{"compound": "rhombohedral perovskite GaLaO₃", "system": "biaxial ε∥ = -1.2%, (0001) plane", "method": "PET-MAD-S 1.6+D3(BJ) (machine-learned potential)", "cell volume per atom [Å^3/atom]": 11.5, "experimental value": "unstrained GaLaO3 (R-3c): volume 11.91 Å³/atom (diffraction)"}
{"compound": "CuPt-ordered InAlP2", "space_group": "R3m", "method": "PET-MAD-S 1.6 (machine-learned potential)", "cell volume per atom [Å^3/atom]": 23.0}